Task: estimate the HSE12s+SOC result for Ba4SbTe2Cl (space group No. 139) (on the lattice of Sr4SbTe2Cl).
Answer: calculated energy gap 0.42 eV

Q: What does HSE give for the hafnium niobium carbide Hf3NbC4 (space group No. 47)?
A: The calculated energy gap is 0.00 eV.

Task: estimate the rev-vdW-DF2 result for intermetallic Rh4TiAl5 (space group No. 123).
Answer: calculated energy gap 0.00 eV

Task: estimate the SCAN result for the aluminum niobium oxide AlNbO4 (space group No. 65) (-3% uniaxial strain along [100]).
Answer: calculated energy gap 1.97 eV

Task: estimate the B3PW91 result for KNaSn2Cl6 (space group R3).
Answer: calculated energy gap 4.54 eV

Q: What does HSE give for Na2Bi2O2SSe (space group P4mm) (+1.5% uniaxial strain along [001])?
A: The calculated energy gap is 1.63 eV.

Q: What does mTASK give for the sodium lithium selenide NaLiSe (space group No. 129)?
A: The calculated energy gap is 5.83 eV.

Task: estimate the AM05 result for the sodium titanium fluoride Na2TiF6 (space group No. 162).
Answer: calculated energy gap 4.97 eV

Task: estimate the HSE06+D3(BJ) result for 1T-PdS2.
Answer: calculated energy gap 0.00 eV
In experiments on PdS2 (Pbca), the band gap is 0.7 eV.

Q: What does HSE give for HfNbV2C4 (space group Pmm2)?
A: The calculated energy gap is 0.00 eV.

Task: estimate the optB86b-vdW result for Pd2AuZn3 (space group P4/mmm).
Answer: calculated energy gap 0.00 eV

Task: estimate the HSE result for CsPS3 (space group No. 71).
Answer: calculated energy gap 3.10 eV

Q: What does HSE06+D3(BJ) give for ordered In0.75Ga0.25Se (space group No. 160)?
A: The calculated energy gap is 1.11 eV.

Q: What does r²SCAN give for In2MnCuF6 (space group Fm-3m) (remark: doubtful)?
A: The calculated energy gap is 0.00 eV.

Q: What does LDA (VWN)+SOC give for Ta2NbPt (space group P4/mmm)?
A: The calculated energy gap is 0.00 eV.

Q: What does HSE give for SiCN2 (space group No. 31)?
A: The calculated energy gap is 2.77 eV.

Q: What does HSE06+D3 give for Ca4Cl3FAt4 (space group No. 121)?
A: The calculated energy gap is 3.95 eV.

Task: estimate the HSE result for Sc6TaNbO2 (space group Fm-3m).
Answer: calculated energy gap 0.00 eV

Task: estimate the HSE result for ordered In0.75Ga0.25As (space group No. 25).
Answer: calculated energy gap 0.51 eV
Experimentally, In0.75Ga0.25As (alloy, F-43m) has a band gap of 0.57 eV (13 K, photoluminescence).

Task: estimate the evGW@r2SCAN result for Ba3In2O5Se (space group P4/mmm).
Answer: calculated energy gap 2.27 eV

Task: estimate the DFT-LDA result for the barium gold phosphide Ba2AuP (space group No. 160).
Answer: calculated energy gap 0.71 eV

Task: estimate the SCAN0 result for Ga3PAs2 (space group No. 25).
Answer: calculated energy gap 2.49 eV

Q: What does HSE give for intermetallic Ti3W2V (space group No. 123) (remark: not the ground state; doubtful: it relaxed to a cell whose proportions differ from the given one's by over 8%)?
A: The calculated energy gap is 0.00 eV.

Q: What does HSE give for B3AlP3As (space group No. 38)?
A: The calculated energy gap is 0.50 eV.